Calculations on Ba3As2P (No. 189) with PET-OMat-S+D3(BJ) (machine-learned potential) yield a shear modulus (Hill average) of 15.82 GPa, a Young's modulus (Hill average) of 41.42 GPa, an elastic constant C11 of 52.00 GPa, an elastic constant C12 of 30.17 GPa, an elastic constant C13 of 26.62 GPa and an elastic constant C33 of 54.81 GPa.
With GFN1-xTB (tight binding), we obtain for gray tin (tin) a shear modulus (Hill average) of 17.07 GPa, a Young's modulus (Hill average) of 46.70 GPa, an elastic constant C11 of 74.56 GPa, an elastic constant C12 of 50.91 GPa, an elastic constant C44 of 21.84 GPa and a Poisson's ratio (Hill average) of 0.368. Experimentally, it has a C11 of 69 GPa (gray tin, 300 K), a C12 of 29 GPa (diamond) and a C44 of 36.2 GPa (gray tin, 300 K). Experimentally, Sn (I41/amd) has a Poisson's ratio of 0.36. Experimentally, Sn (tetragonal, I41/amd) has a shear modulus of 18.4 GPa. Experimentally, Sn (β, I41/amd) has a Young's modulus of 49.9 GPa (293 K).
Calculations on WNb7 (No. 139) with PET-OMat-S (machine-learned potential) yield a shear modulus (Hill average) of 9.97 GPa, a Young's modulus (Hill average) of 29.38 GPa, an elastic constant C11 of 199.1 GPa, an elastic constant C12 of 197.3 GPa, an elastic constant C13 of 153.7 GPa and an elastic constant C33 of 238.1 GPa.
Calculations on Co4Ta3Ge2Si2 (No. 71) (on the lattice of Zr3Co4Ge2Si2) with MACE-MPA-0 (machine-learned potential) yield a shear modulus (Hill average) of 79.16 GPa, a Young's modulus (Hill average) of 199.8 GPa, a Poisson's ratio (Hill average) of 0.262, a longitudinal speed of sound in a polycrystal of 4.940 km/s, a transverse speed of sound in a polycrystal of 2.805 km/s and an elastic Debye temperature of 379.0 K.
Calculations on MnInCu2Se4 (No. 121) with MACE-MPA-0 (machine-learned potential) yield a shear modulus (Hill average) of 15.57 GPa, a Young's modulus (Hill average) of 42.62 GPa, an elastic constant C11 of 63.79 GPa, an elastic constant C12 of 48.79 GPa, an elastic constant C13 of 47.47 GPa and an elastic constant C33 of 70.84 GPa.
Calculations on Ca2SeF2 (No. 164) (on the lattice of Ca2SF2) with DFT (LDA) yield a shear modulus (Hill average) of 46.55 GPa, a Young's modulus (Hill average) of 120.2 GPa, an elastic constant C11 of 140.7 GPa, an elastic constant C12 of 61.40 GPa and an elastic constant C13 of 74.28 GPa.
With PET-OMat-S (machine-learned potential), we obtain for Cu3Co2PtNi2 (Fmmm) a shear modulus (Hill average) of 69.32 GPa, a Young's modulus (Hill average) of 183.4 GPa, a Poisson's ratio (Hill average) of 0.323, a longitudinal speed of sound in a polycrystal of 4.953 km/s, a transverse speed of sound in a polycrystal of 2.532 km/s and an elastic Debye temperature of 369.7 K.
Calculations on BaPdLiGa (R3m) with SevenNet-0 (machine-learned potential) yield a shear modulus (Hill average) of 12.51 GPa, a Young's modulus (Hill average) of 33.92 GPa, an elastic constant C11 of 71.06 GPa, an elastic constant C12 of 44.34 GPa, an elastic constant C13 of 26.47 GPa and an elastic constant C33 of 40.83 GPa.
With MACE-MPA-0 (machine-learned potential), we obtain for CaSr3O4 (No. 65) a shear modulus (Hill average) of 58.89 GPa, a Young's modulus (Hill average) of 144.4 GPa, a Poisson's ratio (Hill average) of 0.226, a longitudinal speed of sound in a polycrystal of 6.045 km/s, a transverse speed of sound in a polycrystal of 3.595 km/s and an elastic Debye temperature of 463.5 K.
Calculations on RhGdP (No. 109) with PET-OMat-S (machine-learned potential) yield a shear modulus (Hill average) of 37.85 GPa, a Young's modulus (Hill average) of 102.6 GPa, an elastic constant C11 of 147.1 GPa, an elastic constant C12 of 81.22 GPa, an elastic constant C13 of 112.4 GPa and an elastic constant C33 of 204.2 GPa.
With MACE-MPA-0 (machine-learned potential), we obtain for Os2NpSi2 (No. 139) a shear modulus (Hill average) of 69.89 GPa, a Young's modulus (Hill average) of 183.9 GPa, an elastic constant C11 of 248.2 GPa, an elastic constant C12 of 140.1 GPa, an elastic constant C13 of 123.3 GPa and an elastic constant C33 of 228.1 GPa.
With PET-OMat-S (machine-learned potential), we obtain for FeNiAu2 (P4mm) a shear modulus (Hill average) of 29.83 GPa, a Young's modulus (Hill average) of 83.73 GPa, an elastic constant C11 of 188.8 GPa, an elastic constant C12 of 115.2 GPa, an elastic constant C13 of 134.0 GPa and an elastic constant C33 of 158.7 GPa.
Calculations on Ba4SbAsBr2 (No. 119) (on the lattice of Sr4SbAsBr2) with PET-OMat-S (machine-learned potential) yield a shear modulus (Hill average) of 16.31 GPa, a Young's modulus (Hill average) of 43.44 GPa, an elastic constant C11 of 132.8 GPa, an elastic constant C12 of 16.43 GPa, an elastic constant C13 of 13.52 GPa and an elastic constant C33 of 60.98 GPa.
Calculations on Zn3CdSeTe3 (No. 38) with PET-OMat-S (machine-learned potential) yield a shear modulus (Hill average) of 18.24 GPa, a Young's modulus (Hill average) of 47.69 GPa, a Poisson's ratio (Hill average) of 0.307, a longitudinal speed of sound in a polycrystal of 3.491 km/s, a transverse speed of sound in a polycrystal of 1.842 km/s and an elastic Debye temperature of 197.9 K.
Calculations on B7N5P2 (No. 160) with SevenNet-0 (machine-learned potential) yield a shear modulus (Hill average) of 136.9 GPa, a Young's modulus (Hill average) of 335.2 GPa, an elastic constant C11 of 357.0 GPa, an elastic constant C12 of 99.43 GPa, an elastic constant C13 of 75.98 GPa and an elastic constant C33 of 658.2 GPa.
Calculations on Y2MgAl (P4/mmm) with PET-OMat-S (machine-learned potential) yield a shear modulus (Hill average) of 27.65 GPa, a Young's modulus (Hill average) of 70.05 GPa, an elastic constant C11 of 67.48 GPa, an elastic constant C12 of 42.75 GPa, an elastic constant C13 of 43.02 GPa and an elastic constant C33 of 58.88 GPa.
With MACE-MPA-0 (machine-learned potential), we obtain for AcKCl4 (No. 227) a shear modulus (Hill average) of 11.67 GPa, a Young's modulus (Hill average) of 30.55 GPa, a highest zone-centre vibration of the computed cell of 249.5 cm⁻¹, an energy relative to the P4/mmm order of 44.88 meV/atom, a Poisson's ratio (Hill average) of 0.309 and a longitudinal speed of sound in a polycrystal of 3.491 km/s.
With Stillinger-Weber (force field), we obtain for Cd6S2SeTe3 (Cm) a shear modulus (Hill average) of 25.90 GPa, a Young's modulus (Hill average) of 66.05 GPa, a Poisson's ratio (Hill average) of 0.275, a longitudinal speed of sound in a polycrystal of 3.861 km/s, a transverse speed of sound in a polycrystal of 2.151 km/s and an elastic Debye temperature of 230.3 K.
With EAM (force field), we obtain for CuCoTi2 (No. 123) a shear modulus (Hill average) of 32.27 GPa, a Young's modulus (Hill average) of 88.91 GPa, an elastic constant C11 of 131.2 GPa, an elastic constant C12 of 113.8 GPa, an elastic constant C13 of 118.5 GPa and an elastic constant C33 of 124.0 GPa.
With SevenNet-0 (machine-learned potential), we obtain for CuAgPtCo (No. 25) (on the lattice of CoNiAgCu) a shear modulus (Hill average) of 55.17 GPa, a Young's modulus (Hill average) of 155.9 GPa, a Poisson's ratio (Hill average) of 0.413, a longitudinal speed of sound in a polycrystal of 5.227 km/s, a transverse speed of sound in a polycrystal of 2.011 km/s and an elastic Debye temperature of 289.2 K.
With SevenNet-0 (machine-learned potential), we obtain for Y4SiPTeSe (No. 74) (C2/m order with 100% unlike pairs) a shear modulus (Hill average) of 30.60 GPa, a Young's modulus (Hill average) of 79.61 GPa, a highest zone-centre vibration of the computed cell of 299.7 cm⁻¹, an energy relative to the P2/m order of 71.42 meV/atom, a Poisson's ratio (Hill average) of 0.301 and a longitudinal speed of sound in a polycrystal of 4.629 km/s.
With DFT-r2SCAN, we obtain for B3Al5As3Sb5 (No. 160) a shear modulus (Hill average) of 42.01 GPa, a Young's modulus (Hill average) of 105.3 GPa, an elastic constant C11 of 122.2 GPa, an elastic constant C12 of 42.79 GPa, an elastic constant C13 of 35.93 GPa and an elastic constant C33 of 169.6 GPa.
With PET-OMAD-S (machine-learned potential), we obtain for GaNb3C2 (No. 194) a shear modulus (Hill average) of 106.0 GPa, a Young's modulus (Hill average) of 267.8 GPa, an elastic constant C11 of 307.6 GPa, an elastic constant C12 of 102.3 GPa, an elastic constant C13 of 145.6 GPa and an elastic constant C33 of 296.2 GPa.
With PET-MAD-S 1.6 (machine-learned potential), we obtain for Sc6Se5 (No. 12) a shear modulus (Hill average) of 48.97 GPa, a Young's modulus (Hill average) of 122.6 GPa, a Poisson's ratio (Hill average) of 0.251, a longitudinal speed of sound in a polycrystal of 5.569 km/s, a transverse speed of sound in a polycrystal of 3.209 km/s and an elastic Debye temperature of 383.9 K.